Simulation summary

According to PBE, the (11-20) surface of alpha-LiAlO2 (R-3m) (8.5 Å film) has an ionization potential (IP) of 5.88 eV.
According to PET-OMat-S (machine-learned potential), NbW7C8 (Fm-3m) has a bulk modulus K of 378 GPa.
According to PBEsol, YVO4 (I41/amd) has a volume of 13.1 A^3/atom. In experiments on it, the volume is 13.28 Å³/atom (diffraction).
According to PBEsol+D3(BJ), a sheet of PbI2 (P63mc) (3 layers) has an electron affinity of 3.97 eV.